We ran PBE on AuAg in Pm and found that its computed electronic band gap is 0.00 eV.
We ran PBE on CaCdO2 in P4/mmm and found that its mean density of states in a window of roughly ±0.2 eV centred on E_F is 0.085 states/eV per atom.
We ran LDA on B2NP in P3m1 (+2% biaxial strain in the (11-20) plane) and found that its frequency of the lowest Γ-point optical mode (negative values denote imaginary frequencies) is 285.1 cm^-1.
We ran optB88-vdW on a freestanding sheet of FeBr2 (same cell size and shape as CuBr2) and found that its DOS spin polarization near E_F is -91.46 % and its maximum site-projected spin moment is 3.460 μB.
When PbCd2SSe2 in P-3m1 (under biaxial strain of +2.4% in the (0001) plane) is calculated with WC, the computed electronic band gap is 0.19 eV.
We ran LDA on a freestanding sheet of TiVP2S6 (-1.6% in-plane biaxial strain) and found that its magnetic moment per atom is 0.10 μ_B/atom.
When K5LiSe3 in P-62m is calculated with SevenNet-l3i5 (machine-learned potential), the c11 is 34.81 GPa, the c12 is 26.55 GPa, the c13 is 2.15 GPa, the c33 is 41.97 GPa and the c44 is -1.19 GPa.
We ran PBEsol on RuVO4 in Cmmm (under biaxial strain of +0.5% in the (001) plane) and found that its computed electronic band gap is 0.00 eV.
When SrCaVO4 in I4mm (+6.75% [001]/[110] shear strain) is calculated with LDA, the mean density of states in a window of roughly ±0.2 eV centred on E_F is 0.326 states/eV per atom, the DOS spin polarization near E_F is 78.76 % and the maximum site-projected spin moment is 0.670 μB.
When CsTlI3 in Pm-3m is calculated with PBEsol, the mean atomic volume is 46.6 Å3/atom.
In experiments on SnSe2 (P-3m1), the smallest direct gap is 1.62 eV (CdI2 type (C6), direct transition, optical absorption). We ran GW (G0W0@PBE) on CdI2-type SnSe2 and found that its computed minimum direct energy gap is 1.318 eV.
We ran PBE on HfTiGe2 in Cmmm and found that its mean density of states in a window of roughly ±0.2 eV centred on E_F is 0.505 states/eV per atom.
Measurements on CdSe (P63mc) find a volume of 28.05 Å³/atom (diffraction). We ran r2SCAN on zincblende CdSe in F-43m and found that its mean atomic volume is 28.9 Å3/atom.
We ran r2SCAN on a freestanding sheet of WMoSe4 (+1% in-plane biaxial strain) (remark: without LO-TO splitting) and found that its ω_max(Γ) is 338 cm^-1.
When a freestanding sheet of Sn2GeCdO4 (same cell size and shape as Sn2GeZnO4) is calculated with PBEsol (remark: without LO-TO splitting), the ω_max(Γ) is 543 cm^-1.
We ran LDA on LiAlC2O6 in R-3 and found that its E_f is -2.31 eV atom⁻¹.
When InNbO4 in P2/c is calculated with HSE06@PBE, the computed electronic band gap is 4.93 eV.
We ran r2SCAN on NbReS4 in P-6m2 (remark: doubtful: it includes the strain energy of another functional's geometry) and found that its E_f is -0.78 eV atom⁻¹.
When Nb2Co2CuAg in Pmma (+1.5% shear strain between [100] and [010]) is calculated with PBEsol, the mean density of states in a window of roughly ±0.4 eV centred on E_F is 1.298 states/eV per atom, the DOS spin polarization near E_F is -2.54 %, the maximum site-projected spin moment is 0.460 μB, the strain energy E_s is 0.749 meV atom⁻¹ and the shearing stress is 1.170 GPa.
We ran PBE on LiAgSn2 in P-3m1 (at 2 GPa) and found that its mean atomic volume is 22.0 Å3/atom.
When CoAgCu4 in Cm is calculated with PBE (remark: doubtful), the mean density of states in a window of roughly ±0.2 eV centred on E_F is 0.805 states/eV per atom.
When InAl2As3 in P3m1 is calculated with GW (G0W0@PBE), the computed minimum direct energy gap is 1.341 eV.
When GaAlAs2 in Pmc2_1 is calculated with PET-OMAD-S (machine-learned potential), the mean atomic volume is 22.8 Å3/atom.
We ran PBE on NbRu in P-6m2 (same cell size and shape as MoRu) (remark: doubtful) and found that its frequency of the lowest Γ-point optical mode (negative values denote imaginary frequencies) is 86.14 cm^-1.